| Crystal | Space group | Case | Functional | Remark | Result | experiment |
|---|---|---|---|---|---|---|
| YNi5 | P6/mmm | - | DFT (PBEsol) | - | density of states within about 0.2 eV of the Fermi energy 1.029 states/eV per atom; spin polarisation of the electronic states near the Fermi level -21.91 %; maximum site-projected spin moment 0.346 μB | - |
| TiO | P-62m, no. 189 | - | LDA (VWN) | doubtful | density of states within about 0.2 eV of the Fermi energy 0.135 states/eV per atom | - |
| TiRuNbN3 | P3m1, no. 156 | - | BLYP | - | density of states within about 0.2 eV of the Fermi energy 0.353 states/eV per atom | - |
| TiNbCrN3 | P3m1, no. 156 | with the lattice vectors of TiNbMoN3 | DFT (PBEsol) | - | density of states within about 0.2 eV of the Fermi energy 0.404 states/eV per atom; spin polarisation of the electronic states near the Fermi level -6.23 %; maximum site-projected spin moment 2.417 μB | - |
| delta′-NbN | - | - | r2SCAN meta-GGA | - | density of states within about 0.2 eV of the Fermi energy 0.181 states/eV per atom | - |
| CoAuSb4 | C2/m, no. 12 | - | vdW-DF2 | - | density of states within about 0.2 eV of the Fermi energy 0.718 states/eV per atom | - |
| Al3Ni | Pm-3m, no. 221 | - | DFT (PBEsol) | - | density of states within about 0.2 eV of the Fermi energy 0.465 states/eV per atom; average electron speed at the Fermi level 7.156 10⁵ m/s; shear modulus (VRH average) 47.35 GPa; Hill Young's modulus EH 126.8 GPa; C11 213.5 GPa; C12 90.34 GPa | Al3Ni (Pnma): Young's modulus = 143 GPa |
| CaGe | Cmcm, no. 63 | - | r2SCAN meta-GGA | - | density of states within about 0.2 eV of the Fermi energy 0.367 states/eV per atom; average electron speed at the Fermi level 4.411 10⁵ m/s | - |
| TaZr2N3 | I4/mmm, no. 139 | - | DFT (PBEsol) | - | density of states within about 0.2 eV of the Fermi energy 0.352 states/eV per atom | - |
| In2GaAs2Sb | P3m1, no. 156 | with the lattice vectors of In2GaP2Sb | DFT (PBE) | - | density of states within about 0.2 eV of the Fermi energy 0.061 states/eV per atom | - |
| ordered Ba0.5Sr0.5RuO3 | Amm2, no. 38 | (001)-plane biaxial strain: +1.2% | DFT (PBEsol) | - | density of states within about 0.2 eV of the Fermi energy 0.623 states/eV per atom; energy relative to the unstrained structure 3.367 meV/atom; ⟨σ∥⟩ (tension positive) 3.918 GPa | - |
| InGaSe3 | P63/mmc | on the lattice of InGaS3 | PBE+rVV10L | doubtful | density of states within about 0.2 eV of the Fermi energy 0.022 states/eV per atom | - |
| Cd2ZrTiO6 | P4/mmm | - | rSCAN | doubtful | density of states within about 0.2 eV of the Fermi energy 0.013 states/eV per atom | - |
| Pb3Si5 | Amm2, no. 38 | under +2.4% shear between [001] and [010] | r2SCAN meta-GGA | - | density of states within about 0.2 eV of the Fermi energy 0.177 states/eV per atom; energy relative to the unstrained structure 1.463 meV/atom; τ_shear 0.716 GPa | - |
| TiCr3Al2C2 | P3m1, no. 156 | under +3.38% shear between [1-100] and [11-20] | rSCAN | - | density of states within about 0.2 eV of the Fermi energy 0.550 states/eV per atom | - |
| Ti4C3N | R-3m, no. 166 | - | DFT (PBE) | - | density of states within about 0.2 eV of the Fermi energy 0.210 states/eV per atom | - |
| CuZr | Cm, no. 8 | (001)-plane biaxial strain: +1% | r2SCAN meta-GGA | - | density of states within about 0.2 eV of the Fermi energy 0.893 states/eV per atom; energy relative to the unstrained structure 1.626 meV/atom; ⟨σ∥⟩ (tension positive) 1.503 GPa | - |
| B1 GeC | - | - | revPBE | doubtful | density of states within about 0.2 eV of the Fermi energy 0.431 states/eV per atom | - |
| WNbCSi | R3m, no. 160 | - | DFT (PBEsol) | - | density of states within about 0.2 eV of the Fermi energy 0.775 states/eV per atom; average electron speed at the Fermi level 4.026 10⁵ m/s | - |
| TaNbTe5 | Pm, no. 6 | at 8 GPa | revPBE | doubtful | density of states within about 0.2 eV of the Fermi energy 0.611 states/eV per atom | - |
| AuSbTe2 | R3m, no. 160 | (11-20)-plane biaxial strain: -4.5% | DFT (PBE) | - | density of states within about 0.2 eV of the Fermi energy 0.560 states/eV per atom; ⟨σ∥⟩ (tension positive) -4.174 GPa | - |
| PbGe3 | P-4m2, no. 115 | with the lattice vectors of SnGe3 | LAK | doubtful | density of states within about 0.2 eV of the Fermi energy 0.059 states/eV per atom | - |
| CuSnO2 | - | two-dimensional crystal, -1% uniaxial strain along the shortest lattice vector | DFT (PBE) | doubtful | density of states within about 0.2 eV of the Fermi energy 0.222 states/eV per atom | - |
| Te | Pm-3m | started as C2/m | DFT-LDA | - | density of states within about 0.2 eV of the Fermi energy 0.536 states/eV per atom; average electron speed at the Fermi level 16.42 10⁵ m/s | - |
| Co2FeAl | Fm-3m, no. 225 | - | PW91 | doubtful | density of states within about 0.2 eV of the Fermi energy 0.252 states/eV per atom; spin polarisation of the electronic states near the Fermi level 71.31 % | - |
| ordered Ba0.5Ca0.5NbO3 | P4/mmm, no. 123 | - | DFT (PBE) | - | density of states within about 0.2 eV of the Fermi energy 0.256 states/eV per atom | - |
| calcite-type FeBO3 | R-3c, no. 167 | uniaxial [0001] strain of +1.6%, laterally clamped | DFT-LDA | not the ground state | density of states within about 0.2 eV of the Fermi energy 0.355 states/eV per atom; spin polarisation of the electronic states near the Fermi level -28.28 %; maximum site-projected spin moment 4.189 μB | unstrained FeBO3 (R-3c): ordered moment = 4.7 μB (for Fe, 77 K) |
| Mn2CoFe | P4/mmm, no. 123 | - | TPSS | - | density of states within about 0.2 eV of the Fermi energy 0.729 states/eV per atom; average electron speed at the Fermi level 2.871 10⁵ m/s; spin polarisation of the electronic states near the Fermi level 75.88 %; maximum site-projected spin moment 2.533 μB | - |
| AsRuO3 | R3m | -1.6% biaxial strain in the (0001) plane | DFT-LDA | - | density of states within about 0.2 eV of the Fermi energy 0.620 states/eV per atom; energy relative to the unstrained structure 4.128 meV/atom; ⟨σ∥⟩ (tension positive) -3.128 GPa | - |
| Li3Mg3Ag2 | Amm2 | - | r2SCAN meta-GGA | - | density of states within about 0.2 eV of the Fermi energy 0.327 states/eV per atom | - |
| ordered Ge0.125Sn0.875 | P-43m, no. 215 | -0.8% [110] uniaxial strain | DFT (PBEsol) | - | density of states within about 0.2 eV of the Fermi energy 0.076 states/eV per atom; energy relative to the unstrained structure 0.465 meV/atom; longitudinal stress in uniaxial tension (+) or compression (−) -0.482 GPa | - |
| beta-Co | - | - | WC | - | density of states within about 0.2 eV of the Fermi energy 1.141 states/eV per atom; average electron speed at the Fermi level 3.742 10⁵ m/s; spin polarisation of the electronic states near the Fermi level -72.46 %; maximum site-projected spin moment 1.631 μB | Co (cubic close-packed (fcc), nanocrystalline, Fm-3m): ordered moment = 1.8 μB (film, 21.6 nm, for Co, 300 K, SQUID magnetometry) |